First-principles data

At the PET-OMAD-S (machine-learned potential) level, MgHf₂Ir in #225 shows an energy of formation of -0.34 eV/atom. At the HISS level, CaCu4P2 in R-3m (+1% biaxial strain in the (0001) plane, other dimensions held) shows a calculated band gap of 0.00 eV. At the MGGAC level, Be₃Zn₃S₅Se in #156 (-2% biaxial strain parallel to (0001)) shows a calculated band gap of 2.70 eV. According to GW (G0W0 from HSE06), CaCuTeF in #129 (-0.75% biaxial strain parallel to (001)) has a calculated band gap of 2.91 eV. According to MACE-MPA-0 (machine-learned potential), MoNiGa in #107 has a shear modulus (Hill average) of 57.27 GPa, a Young's modulus (Hill average) of 155.2 GPa, an elastic constant C11 of 304.4 GPa, an elastic constant C12 of 158.6 GPa, an elastic constant C13 of 159.5 GPa and an elastic constant C33 of 165.2 GPa. At the DFT-HSE06 level, Cd₅S₂Se₃ in #160 (-0.5% biaxial strain parallel to (0001)) shows a strain normal to the (0001) plane of 0.419 %. According to r2SCAN+D3(BJ), InGaSSe₂ in #160 (remark: without LO-TO splitting) has a top optical phonon of 409 cm-1. At the DFT-PBEsol level, Cs₂CaCd₂Te₄ in #12 shows a volume of 36.7 Å³/atom. According to DFT (LDA), FeSi2 in Fm-3m (-0.5% biaxial strain in the (111) plane) has a density of states within about 0.2 eV of the Fermi level of 0.834 states/eV per atom, a mean Fermi velocity of 4.210 10⁵ m/s, an energy relative to the unstrained cell of 0.404 meV/atom and a mean in-plane stress, positive in tension of -1.000 GPa. At the HISS level, B20 RuGe shows a lowest optical phonon at the zone centre (negative if imaginary) of 139.3 cm⁻¹. At the DFT-PBEsol level, CaLaAgSeTe₂ in #63 shows a lowest optical phonon at the zone centre (negative if imaginary) of 38.86 cm⁻¹. At the rVV10 level, MgAu₂F₈ in #12 (-4.5% biaxial strain parallel to (001)) shows an energy relative to the unstrained cell of 28.03 meV/atom and a mean in-plane stress, positive in tension of -7.907 GPa. In experiments on Nb3Ge (Pm-3n), the volume is 17.25 Å³/atom (diffraction). At the SevenNet-l3i5 (machine-learned potential) level, A15 Nb₃Ge in #223 shows a volume of 17.4 Å³/atom. At the DFT-r2SCAN level, RbAgTe in #129 shows a volume of 33.1 Å³/atom. According to SevenNet-0 (machine-learned potential), LaCu₄In in #216 (remark: without LO-TO splitting) has a top optical phonon of 221 cm-1. According to DFT-HSE06, AuZn₂AlTe₄ in #121 has a calculated smallest direct gap of 1.675 eV. According to DFT-r2SCAN, CaSn₂ in #11 has a density of states within about 0.4 eV of the Fermi level of 0.509 states/eV per atom. At the DFT (LDA) level, Fe₂Co₃Ge in #164 (ε_[0001] = -2%, uniaxial) shows a density of states within about 0.2 eV of the Fermi level of 0.776 states/eV per atom, a spin polarisation near the Fermi level of -55.32 % and a largest spin moment on one atom of 2.935 μB. According to HISS, CaScPt₂Zn in #119 has a volume of 20.4 Å³/atom. According to DFT-r2SCAN, AuAlS₂ in #15 (+0.75% biaxial strain parallel to (001)) (remark: without LO-TO splitting) has a top optical phonon of 448 cm-1. According to HSE06+D3(BJ), Sc₃AsS₂Se₄ in #8 (ε_[010] = +2.25%, uniaxial) has a volume of 21.7 Å³/atom. According to PET-OMat-S (machine-learned potential), Zr₃MoCu₂ in #123 has an elastic constant C44 of 31.55 GPa, a Poisson's ratio (Hill average) of 0.371, a longitudinal speed of sound in a polycrystal of 4.603 km/s, a transverse speed of sound in a polycrystal of 2.086 km/s and an elastic Debye temperature of 267.6 K. According to DFT-PBEsol, cuprite (Cu₂O) (+3% biaxial strain parallel to (111)) has an energy relative to the unstrained cell of 2.853 meV/atom and a mean in-plane stress, positive in tension of 1.569 GPa. According to DFT-r2SCAN, Ga₂SSe₂ in #44 has a lattice constant a of 3.834 Å, a lattice constant b of 11.39 Å, a lattice constant c of 5.552 Å, a density of 4.511 g/cm³, a mean distance to the nearest neighbour of 2.304 Å and a shortest distance from S to its first shell of neighbours of 2.214 Å. According to MACE-MPA-0 (machine-learned potential), TiMnIrSn in #216 has a volume of 15.6 Å³/atom. At the DFT (LDA) level, Sr₂BiI in #166 shows a calculated band gap of 0.75 eV. According to DFT-r2SCAN, SrMg₂F₆ in #162 has an energy of formation of -3.95 eV/atom. At the DFT-r2SCAN level, Ge₄Sn₂S₄TeSe in #8 (remark: doubtful: it relaxed to a cell whose proportions differ from the given one's by over 8%) shows a volume of 24.5 Å³/atom. At the HISS level, Heusler TiFe₂Sn in #225 (+1.8% [001]/[110] shear strain) shows a calculated band gap of 2.07 eV. According to PET-OMAD-S (machine-learned potential), NaBiS2 in R3m has a bulk modulus of 40 GPa. At the DFT-r2SCAN level, CdZnPb₂As₄ in #82 (remark: without LO-TO splitting) shows a top optical phonon of 218 cm-1. According to r2SCAN+D3(BJ)-ATM, Cu3AgIn in Cm (at 20 GPa) has a volume of 12.8 Å³/atom.